Simulation summary

DFT (r2SCAN) run on tetragonal TaPd₅Cu₂ (I4/mmm) finished: field gradient Vzz (Ta) = -7.11 ×10²¹ V/m², field gradient's asymmetry (Ta) = 0.00, quadrupole coupling size (Ta) = 545 MHz, highest NQR line (Ta) = 117 MHz, field gradient Vzz (Cu) = -0.52 ×10²¹ V/m², field gradient's asymmetry (Cu) = 0.00
r2SCAN+rVV10 run on trigonal RaRe₂O₈ (P3̄m1) finished: electron mass (in the ab plane) = 1.6 m_e, electron mass (along c) = 2.2 m_e
DFT (r2SCAN) run on orthorhombic Y₃MgRhPt₂Zn₂ (Amm2) finished: electrons per atom (filled shells, Y 4d) = 2.2, band centre from the Fermi level (filled shells, Y 4d) = -2.67 eV, electrons per atom (filled shells, Rh 4d) = 8.8, band centre from the Fermi level (filled shells, Rh 4d) = -2.33 eV, electrons per atom (filled shells, Pt 5d) = 9.1, band centre from the Fermi level (filled shells, Pt 5d) = -3.61 eV
DFT (r2SCAN) run on orthorhombic CrPd₂ (Pnma) finished: mean Bader basin volume (Cr) = 10.9 Å³, mean Bader basin volume (Pd) = 16.7 Å³
r2SCAN+rVV10 run on C4H8AgNO3S2 (P21/c) finished: bulk over shear modulus = 2.86, longitudinal sound speed = 3.10 km/s, transverse sound speed = 1.51 km/s, mean sound speed = 1.70 km/s, Debye temperature = 229 K, minimum lattice thermal conductivity = 0.70 W/(m K)
DFT (r2SCAN) run on orthorhombic Hf₃Pd₄Zn₄ (Immm) finished: colour CIELAB (L*) = 79, colour CIELAB (a*) = -1, colour CIELAB (b*) = 7, colour CIELAB (C*) = 8
hybrid DFT (HSE06) run on monoclinic Y₂Zr₄Ga₃N₃ (C2/c) finished: computed band gap = 0.00 eV
DFT (r2SCAN) run on LaRhIn (P-62m) finished: states at the Fermi level per eV per atom of its element (La 5d) = 0.74, states at the Fermi level per eV per atom of its element (La 4f) = 0.10, states at the Fermi level per eV per atom of its element (Rh 4d) = 0.51, states at the Fermi level per eV per atom of its element (In 5s) = 0.044, states at the Fermi level per eV per atom of its element (In 5p) = 0.72
r2SCAN+rVV10 run on tetragonal SrAs₄ (P4₁2₁2) finished: nearest neighbours (As–As) = 2.42 Å, nearest neighbours (Sr–As) = 3.07 Å
DFT (r2SCAN) run on MgPdGa (P-6m2) finished: reflectance (450 nm) = 57 %, reflectance (550 nm) = 59 %, reflectance (633 nm) = 65 %, reflectance (650 nm) = 65 %
r2SCAN+rVV10 run on monoclinic Tl₃LaSm₂S₆ (C2/m) finished: field gradient Vzz (La) = 5.48 ×10²¹ V/m², field gradient's asymmetry (La) = 0.16, quadrupole coupling size (La) = 27.3 MHz, highest NQR line (La) = 5.83 MHz
hybrid DFT (HSE06) run on monoclinic SrCuScS₃ (P2₁/m) finished: computed least direct gap = 1.49 eV, computed band gap with spin-orbit coupling = 1.47 eV [experimental value: SrCuScS3 (Cmcm): band gap = 2.24 eV (powder, diffuse reflectance)]